compound, space group, system, theory, remark, result, experiment
orthorhombic Ta2O5, "Cmmm, No. 65", "N replacing O (site 1 of 3), sublattice concentration 1/20", HSE06@PBE, doubtful, theoretical max. energy gap near E_F 2.141 eV, "undoped Ta2O5 (Amm2): band gap 4.0 eV (powder, diffuse reflectance)"
monoclinic GeSi2N4, "Pm, No. 6", -, HSE06@PBE, -, theoretical max. energy gap near E_F 5.024 eV; theoretical electronic gap between occupied and empty levels 5.024 eV, -
trigonal ScGe2SbTe5, "P3m1, No. 156", "Cl replacing Te (next to 6 Ge), Cl doping level: 5%", HSE06, -, theoretical max. energy gap near E_F 0.675 eV; theoretical electronic gap between occupied and empty levels 0.000 eV, -
monoclinic MgZn3O4, "Pm, No. 6", "neutral O self-interstitial, calculated in a cell of 32 atoms", PBE0@PBE, -, theoretical max. energy gap near E_F 4.096 eV; theoretical electronic gap between occupied and empty levels 4.096 eV, "MgZn3O4 (alloy, P63mc): band gap 3.83 eV (film, optical absorption)"
alpha-Ge3N4, -, -, PBE+D3, -, theoretical max. energy gap near E_F 1.991 eV; theoretical electronic gap between occupied and empty levels 1.991 eV, -
orthorhombic Mg3ZnS2Te2, "Cmm2, No. 35", "Se replacing S, sublattice concentration 1/8", PBE+D3(BJ), -, theoretical max. energy gap near E_F 1.441 eV; theoretical electronic gap between occupied and empty levels 1.441 eV, -
trigonal Li2ZrN2, "P-3m1, No. 164", "neutral missing N atom, calculated in a cell of 45 atoms", PBE, -, theoretical max. energy gap near E_F 0.872 eV; theoretical electronic gap between occupied and empty levels 0.000 eV, -
CaTiSiO5, C2/c, "neutral Ca vacancy, 32-atom cell", HSE06, "doubtful: a missing or small moment may come from starting with too little spin, or none", theoretical max. energy gap near E_F 4.284 eV; theoretical electronic gap between occupied and empty levels 0.000 eV; total spin moment m_s of the cell 0.000 Bohr magnetons; maximum site-projected spin moment 0.004 Bohr magnetons, -
trigonal SnSi4C5, "P3m1, No. 156", -, HSE06@PBE, -, theoretical max. energy gap near E_F 1.835 eV; theoretical electronic gap between occupied and empty levels 1.835 eV, -
rhombohedral Cd2SeTe, "R3m, No. 160", "Zn replacing Cd (next to 1 Se and 3 Te), sublattice concentration 1/14", HSE06@PBE, -, theoretical max. energy gap near E_F 1.107 eV; theoretical electronic gap between occupied and empty levels 1.107 eV, -
orthorhombic CsCNS, "Pnma, No. 62", "B replacing C, sublattice concentration 1/8", LDA, -, theoretical max. energy gap near E_F 3.805 eV; theoretical electronic gap between occupied and empty levels 0.083 eV, -
trigonal CdZnS2, "P3m1, No. 156", "Hg replacing Cd (site 2 of 2), sublattice concentration 1/8", PBE, -, theoretical max. energy gap near E_F 1.096 eV; theoretical electronic gap between occupied and empty levels 1.096 eV, -
trigonal InGa4AlN6, "P3m1, No. 156", "neutral In-on-Ga antisite (site 2 of 4), calculated in a cell of 36 atoms", HSE06@PBE, -, theoretical max. energy gap near E_F 1.831 eV; theoretical electronic gap between occupied and empty levels 1.831 eV, -
InGaS2, P-6m2, "P substituting for S (next to 3 Ga), 6.25% P", PBE+D3(BJ), "doubtful: the moment doesn't fit the electron count, so bands are partly filled on this k-mesh", theoretical max. energy gap near E_F 0.704 eV; theoretical electronic gap between occupied and empty levels 0.000 eV, -
tetragonal ScInAl2N4, "I-4, No. 82", "Cd replacing Al (site 1 of 2), doped with 25% cadmium and biaxially strained by -1% in the (001) plane", rSCAN, -, theoretical max. energy gap near E_F 1.983 eV; theoretical electronic gap between occupied and empty levels 0.000 eV, -
α-Si3N4, -, "neutral missing N atom (site 4 of 4), calculated in a cell of 28 atoms", BLYP, -, theoretical max. energy gap near E_F 2.917 eV; theoretical electronic gap between occupied and empty levels 0.000 eV, "undoped Si3N4 (P31c): optical gap 5.6 eV (powder, diffuse reflectance edge)"